Calculations on sinoite (Si2N2O) (-1.5% equibiaxial strain in (010)) with PBEsol yield an effective mass of electrons of 0.46 m_e.
With LDA, we obtain for ordered Zn0.5Hg0.5Te (R3m) (+2% equibiaxial strain in (0001)) a minimum optical phonon frequency ω_min at the Γ point (imaginary modes negative) of 29.20 cm^-1.
With PBEsol, we obtain for Cs3NbO8 (I-42m) (remark: doubtful) a hole conductivity effective mass (directional harmonic mean) of 4.576 m_e.
Calculations on CaMgGe (F-43m) with r2SCAN yield a second-order elastic constant C44 of 24.56 GPa, a Poisson's ratio from the Hill-averaged bulk and shear moduli of 0.219, a longitudinal sound velocity vl (polycrystalline) of 5.405 km/s, a transverse sound velocity vt of the polycrystalline aggregate of 3.243 km/s and a Debye temperature derived from elastic moduli of 361.7 K.
Calculations on ordered AlAs0.5Sb0.5 (P3m1) with LDA+SOC yield a Hill shear modulus of 33.34 GPa, an aggregate Young's modulus Y (VRH) of 85.14 GPa, a second-order elastic constant C11 of 112.1 GPa, a second-order elastic constant C12 of 43.27 GPa, a second-order elastic constant C13 of 32.24 GPa and a second-order elastic constant C33 of 132.8 GPa.
Calculations on GaSc4N5 (I4/m) with WC yield a hole conductivity effective mass (directional harmonic mean) of 0.391 m_e.
Calculations on BN (Fmm2) with HSE06 yield a theoretical direct band gap of 5.900 eV. In experiments on BN (hexagonal layered, P63/mmc), the smallest direct gap is 6.36 eV (film, 300 K, photocurrent excitation spectroscopy).
With r2SCAN+D3(BJ), we obtain for Nb2WMoSe8 (Pmm2) ([001] axis strained uniaxially by -1.5%) (remark: doubtful: the average over energy may be far from the value at the Fermi level itself, and can even change the other way) a N(E) within ~0.4 eV of EF of 0.433 states/eV per atom.
With PBE, we obtain for ScSi2TaO8 (I-4m2) (+2% uniaxial strain along [001], other dimensions held) a hole conductivity effective mass (directional harmonic mean) of 2.459 m_e, a strain energy per atom of 6.055 meV atom⁻¹ and a longitudinal stress in uniaxial tension (+) or compression (−) of 8.863 GPa.
With PBEsol, we obtain for PdP2 (C2/c) a Debye temperature derived from elastic moduli of 432.6 K.
With PBE+U, we obtain for spinel Mg2VO4 (collinear AFM, moments changing sign from one (001) plane to the next) (remark: doubtful: it includes the strain energy of another functional's geometry) an energy relative to the ferromagnetically initialized configuration of 61.26 meV per V atom.
Calculations on Sc2GaN3 (P-3m1) with PBE yield a volume per atom of 10.9 Å3/atom.